Computed values

DFT (LDA) gives Sr3ZrHfTiO9 in Amm2 a hole mass (harmonic mean over directions) of 1.338 m_e.
EAM (force field) predicts that Co1 Cu3 in Pmm2, No. 25 has a shear modulus (Hill average) of 53.01 GPa, a Young's modulus (Hill average) of 140.7 GPa, a Poisson's ratio (Hill average) of 0.327, a longitudinal speed of sound in a polycrystal of 4.837 km/s, a transverse speed of sound in a polycrystal of 2.453 km/s and an elastic Debye temperature of 359.9 K.
DFT-PBE predicts that B2 RuAl in Pm-3m has a volume of 13.6 Å³/atom. As measured, it has a volume of 13.39 Å³/atom (diffraction).
DFT-PBEsol gives Mn1 S2 Zn1 in Cm, No. 8 (+1% biaxial strain in the (010) plane) a volume of 19.7 Å³/atom.
DFT-PBEsol gives Ge1 O6 Sr2 V1 in P-3m1, No. 164 a lowest optical phonon at the zone centre (negative if imaginary) of -67.95 cm⁻¹.
mBJ predicts that O2 Si1 in Ima2, No. 46 (at 16 GPa) has a calculated smallest direct gap of 8.216 eV. In the lab, O2 Si1 (P42/mnm) at ambient pressure shows an optical gap of 8.75 eV (single crystal, 290 K, optical absorption threshold).
DFT (r2SCAN) predicts that NbMoN2 in P-3m1 has a density of states within about 0.2 eV of the Fermi level of 0.397 states/eV per atom and a mean Fermi velocity of 6.066 10⁵ m/s.
GFN1-xTB (tight binding) predicts that Si5 Sn1 in Imm2, No. 44 has an elastic Debye temperature of 417.8 K.
DFT (r2SCAN) predicts that Ge1 Hf2 O8 Ti1 in Cm, No. 8 (+0.5% biaxial strain in the (001) plane) has an energy relative to the unstrained cell of 0.546 meV/atom and a mean in-plane stress, positive in tension of 1.654 GPa.
DFT-PBE gives CdZn2Te3 in P3m1 (+2% uniaxial strain along [1-100]) (remark: doubtful) a mean electronic relative permittivity of 9.232 and a long-wavelength refractive index (mean over directions) of 3.038.
DFT-PBE gives a nanosheet of Mo1 S1 Te1 (on the lattice of HfSTe) a mean distance to the nearest neighbour of 2.572 Å, a height between the outermost atoms of 2.870 Å and a mean distance from the Mo site to its 3 nearest neighbours of 2.430 Å.
DFT-PBE predicts that Ba1 Cl2 Na4 S2 in P4/mmm, No. 123 has a volume of 30.8 Å³/atom.
DFT-PBE gives SnGeO4 in Cmmm (+1.5% uniaxial strain along [010], other dimensions held) a mean distance to the nearest neighbour of 1.956 Å, a shortest distance from O to its first shell of neighbours of 1.913 Å and a longest distance from O to its first shell of neighbours of 2.143 Å.
DFT (r2SCAN) gives spinel CoRh₂O₄ (-1% biaxial strain in the (001) plane) a volume of 10.9 Å³/atom.
DFT-PBEsol predicts that a sheet of SnMgO2 (+2% biaxial strain in its plane) (remark: doubtful) has a mean electron mass of 0.83 m_e.
DFT-PBEsol predicts that Li4Fe3NiO8 in R-3m (-3.6% biaxial strain in the (0001) plane, other dimensions held) (remark: doubtful) has an energy relative to the unstrained cell of 28.48 meV/atom.